DFT results

intermetallic CoMn (space group R-3m) (shear strain of +1.2% between the [11-20] and [0001] directions) was studied in LDA (VWN), where its mean density of states in a window of roughly ±0.2 eV centred on EF equals 1.670 states/eV per atom and its average Fermi velocity equals 3.224 10⁵ m/s. Within DFT (LDA), intermetallic HfZrW4 (space group F-43m) is found to have a theoretical electronic band gap of 0.00 eV. Ba2AlTaO6 (space group Fm-3m) was studied in SCAN, where its mh* (harmonic average over directions) equals 1.151 m₀. Within MACE-MPA-0 (machine-learned potential), the titanium tantalum tungsten nitride TiTaWN3 (space group Pm) (remark: without LO-TO splitting) is found to have a highest-frequency Γ mode without LO–TO splitting of 503 cm⁻¹. hawleyite (cadmium(II) sulfide) (under biaxial strain of +3% in the (001) plane) was studied in DFT-PBE, where its strain energy equals 6.528 meV atom⁻¹ and its average in-plane stress (σxx + σyy)/2 (tensile > 0) equals 1.321 GPa. Within DFT-PBEsol, Cd2HgSTe2 (space group Imm2) (-0.8% uniaxial strain along [001]) is found to have a V/N of 31.0 Å³ per atom. Within DFT-PBEsol, RbCa2AsSe (space group I-4m2) is found to have an electron effective mass of 0.25 m₀. Within LDA (VWN), lonsdaleite (carbon) (under 4 GPa pressure) is found to have a mh* (harmonic average over directions) of 0.462 m₀. Measurements on C (diamond, Fd-3m) find a hole mass of 1.1 m_e (single crystal, 1e+16 carriers per cm³, 300 K, type IIb, p-type, optical). Within DFT (LDA), In2TeS (space group Ima2) is found to have a V/N of 27.2 Å³ per atom. Within DFT-r2SCAN, LaSi2NbO8 (space group I-4m2) (fixed YSi2NbO8 cell) is found to have a mean nearest-neighbour distance of 1.706 Å and a ⟨dNN⟩ (La site, 8-fold coordination) of 2.341 Å. Within DFT-r2SCAN, the copper vanadium oxide CuV4O11 (space group Cm) is found to have a max. atomic spin moment ms of 0.670 μ_B. MoSeTe (space group P-6m2) (under biaxial strain of +1.2% in the (0001) plane) was studied in DFT (LDA), where its V/N equals 21.8 Å³ per atom. rock-salt SnSe (space group Fm-3m) was studied in PBEsol+SOC, where its V/N equals 26.3 Å³ per atom. Measurements on SnSe (Fm-3m) find a volume of 27.27 Å³/atom (diffraction). Within PBE+D3(BJ), In5Ga3Se6S2 (space group P3m1) is found to have a V/N of 26.8 Å³ per atom. Within DFT-PBE, the lanthanum bismuth gallium oxide LaBiGa2O6 (space group R3) is found to have a crystallographic density Dx of 7.843 g/cm³, a mean nearest-neighbour distance of 2.067 Å, a lattice constant a of 5.598 Å, a c lattice constant of 13.65 Å and a ⟨dNN⟩ (La site, 6-fold coordination) of 2.540 Å. Within DFT-PBE, Sn3GeSi2N8 (space group Pm) (under biaxial strain of +2% in the (100) plane, other dimensions fixed) is found to have an electron effective mass of 0.21 m₀.